Within HSE, VMo2CrO6 in R3 (remark: doubtful: the cells may be in different spin or electronic states, so their differences needn't come from the stated change) is found to have a calculated largest gap near EF of 0.967 eV, a calculated HOMO-LUMO gap of 0.967 eV and a largest local magnetic moment (spin contribution) of 2.563 μ_B. The point defect F(O) (site 3 of 3) in yavapaiite-type BaZrP2O8 (on 1 of 24 sublattice sites) was studied in GGA-PBEsol, where its calculated largest gap near EF equals 4.384 eV and its calculated HOMO-LUMO gap equals 0.025 eV. Cd2SnO4 in Pbam was studied in HSE03, where its calculated largest gap near EF equals 1.867 eV and its calculated HOMO-LUMO gap equals 1.867 eV. In experiments on undoped MgGeO3 (Pbca), the optical gap is 5.68 eV (polycrystal, 295 K, diffuse reflectance). The point defect Pt(Mg) (site 1 of 2) in clinopyroxene magnesium metagermanate (on 1 of 8 sublattice sites) was studied in HSE, where its calculated largest gap near EF equals 2.078 eV and its calculated HOMO-LUMO gap equals 2.078 eV. Within GW (G₀W₀@r2SCAN), the point defect S(i)[0] in W3MoS3Se5 in Pm (24-atom supercell) is found to have a calculated largest gap near EF of 1.091 eV and a calculated HOMO-LUMO gap of 1.091 eV. Within HSE, CsVP2S7 in C2 is found to have a calculated largest gap near EF of 2.357 eV, a calculated HOMO-LUMO gap of 2.357 eV and a largest local magnetic moment (spin contribution) of 1.843 μ_B. In experiments on undoped YInO3 (P63cm), the band gap is 3.8 eV (powder, diffuse reflectance edge). The point defect Bi(In) in h-yttrium indium oxide (on 1 of 6 sublattice sites) was studied in B3PW91, where its calculated largest gap near EF equals 3.316 eV and its calculated HOMO-LUMO gap equals 3.316 eV. The point defect Br(Cl) (site 2 of 2) in Rb2NiCl5 in I4mm (on 1 of 20 sublattice sites) was studied in r2SCAN0, where its calculated largest gap near EF equals 2.021 eV, its calculated HOMO-LUMO gap equals 2.021 eV, its net spin magnetisation per cell equals 4 μ_B and its largest local magnetic moment (spin contribution) equals 1.305 μ_B. Measurements on undoped Ca3SiO (Imma) find a band gap of 0.87 eV (powder, diffuse reflectance). Within revPBE0, Cr substituting for Ca (11-fold site) in Ca3SiO in Imma (1 in 18) (remark: doubtful) is found to have a calculated largest gap near EF of 0.521 eV and a calculated HOMO-LUMO gap of 0.521 eV. Within HSE, the point defect Sb(S) (site 2 of 7) in Pb4Sn3S7 in Cm (on 1 of 21 sublattice sites) is found to have a calculated largest gap near EF of 0.454 eV and a calculated HOMO-LUMO gap of 0.000 eV. Within vdW-DF3-opt2, the point defect V(In)[0] in SrCuInSe3 in P21/m (24-atom supercell) is found to have a calculated largest gap near EF of 0.552 eV and a calculated HOMO-LUMO gap of 0.000 eV. In experiments on undoped MgTe (F-43m), the band gap is 3.67 eV (2 K). Within r2SCANh, the point defect Bi(Te) (site 1 of 3) in MgTe (magnesium telluride) in R3m (on 1 of 21 sublattice sites) is found to have a calculated largest gap near EF of 1.781 eV, a calculated HOMO-LUMO gap of 0.998 eV, a net spin magnetisation per cell of 1 μ_B and a largest local magnetic moment (spin contribution) of 0.319 μ_B. In the lab, Ba2In2O5 (Ima2) shows an optical gap of 2.94 eV (at an unstated temperature, by diffuse reflectance spectroscopy, on a polycrystal). Within DD-RSH-CAM, the point defect H(i)[0] in Ba2In2O5 (barium indate) in Pmm2 (36-atom supercell) (remark: doubtful) is found to have a calculated largest gap near EF of 1.423 eV. Rb3MgH5 in I4/mcm was studied in MN15, where its calculated largest gap near EF equals 5.240 eV and its calculated HOMO-LUMO gap equals 5.240 eV. Within GGA-PBEsol, the point defect S(Se) (6-fold site) in BaMnZnSe3 in Cmcm (on 1 of 18 sublattice sites) (remark: not the ground state) is found to have a calculated largest gap near EF of 0.275 eV and a calculated HOMO-LUMO gap of 0.275 eV. Al substituting for Sn in Ag2HgSnSe4 in Pmn21 (1 in 4) was studied in HSE, where its calculated largest gap near EF equals 0.593 eV and its calculated HOMO-LUMO gap equals 0.000 eV. Li3ScB2O6 in P21/c was studied in r2SCAN+D3(BJ), where its calculated largest gap near EF equals 5.324 eV and its calculated HOMO-LUMO gap equals 5.324 eV. In experiments on undoped V2O5 (orthorhombic, Pmmn), the optical gap is 2.2 eV (single crystal, optical absorption edge). Within DD-r2SCANH, the point defect Pb(V) in orthorhombic vanadium(V) oxide in Pmmn (on 1 of 8 sublattice sites) is found to have a calculated largest gap near EF of 3.502 eV, a calculated HOMO-LUMO gap of 3.502 eV, a net spin magnetisation per cell of 1 μ_B and a largest local magnetic moment (spin contribution) of 0.915 μ_B. The point defect Ti(Sr)[0] (site 1 of 2) in Sr3Ti2SnO9 in P-3m1 (30-atom supercell) was studied in DD-r2SCANH (remark: doubtful: the cell's symmetry or starting geometry may have kept it from a lower structure), where its calculated largest gap near EF equals 2.526 eV. Within DD-RSH-CAM, CsSiP2O7F in P21 is found to have a calculated largest gap near EF of 10.38 eV and a calculated HOMO-LUMO gap of 10.38 eV. The point defect Si(P) (site 1 of 8) in Ga5Al3P8 in Pm (on 1 of 16 sublattice sites) was studied in HSE (remark: doubtful: a missing or small moment may come from starting with too little spin, or none), where its calculated largest gap near EF equals 1.622 eV, its net spin magnetisation per cell equals 0.000 μ_B and its largest local magnetic moment (spin contribution) equals 0.000 μ_B. Experimentally, Cs2Hg3Se4 (Ibam) has a band gap of 2.1 eV. Cs2Hg3Se4 in C2/m was studied in B1WC, where its calculated largest gap near EF equals 2.129 eV and its calculated HOMO-LUMO gap equals 2.129 eV. Sr2HfS4 in Pbam was studied in DD-r2SCANH, where its calculated largest gap near EF equals 2.991 eV and its calculated HOMO-LUMO gap equals 2.991 eV. Within DSH, the point defect Cd(Al)[0] (site 1 of 2) in CdAl2S3Se in P1 (35-atom supercell) is found to have a calculated largest gap near EF of 3.084 eV, a calculated HOMO-LUMO gap of 0.622 eV, a net spin magnetisation per cell of 1 μ_B and a largest local magnetic moment (spin contribution) of 0.323 μ_B. Within r²SCAN, the point defect P(Te) in Cd4S3Te in Cm (on 1 of 4 sublattice sites) (remark: doubtful) is found to have a calculated largest gap near EF of 0.671 eV. TlCuHfSe3 in Cmcm was studied in B3LYP, where its calculated largest gap near EF equals 1.772 eV and its calculated HOMO-LUMO gap equals 1.772 eV. Within HSE, the point defect Ge(Pb) (8-fold site) in orthorhombic PZO (on 1 of 8 sublattice sites) is found to have a calculated largest gap near EF of 3.598 eV and a calculated HOMO-LUMO gap of 3.598 eV. Within HSE, the point defect As(Se) (site 3 of 4) in In2Cu2Hf3Se8 in P-1 (on 1 of 16 sublattice sites) is found to have a calculated largest gap near EF of 0.585 eV and a calculated HOMO-LUMO gap of 0.000 eV. A vanadium-on-niobium substitution in rhombohedral perovskite potassium niobate (x_V = 25%) was studied in AK13, where its calculated largest gap near EF equals 2.799 eV and its calculated HOMO-LUMO gap equals 2.799 eV. Experimentally, undoped CaF2 (Fm-3m) has a band gap of 11.8 eV (indirect). The point defect Zr(Ca) in fluorite calcium fluoride (on 1 of 8 sublattice sites) was studied in PBEsol0, where its calculated largest gap near EF equals 7.421 eV, its calculated HOMO-LUMO gap equals 2.336 eV, its net spin magnetisation per cell equals 2 μ_B and its largest local magnetic moment (spin contribution) equals 1.397 μ_B. The point defect V(Al)[0] in GaAlS3 in Pnma (40-atom supercell) was studied in HSE (remark: doubtful: the cell, or its vacuum, may be too small for this result), where its calculated largest gap near EF equals 3.088 eV, its calculated HOMO-LUMO gap equals 0.178 eV, its net spin magnetisation per cell equals 1 μ_B and its largest local magnetic moment (spin contribution) equals 0.192 μ_B. Within r²SCAN, the point defect P(Te) in CsLaTe2 in R-3m (on 1 of 14 sublattice sites) is found to have a calculated largest gap near EF of 1.942 eV and a calculated HOMO-LUMO gap of 0.000 eV.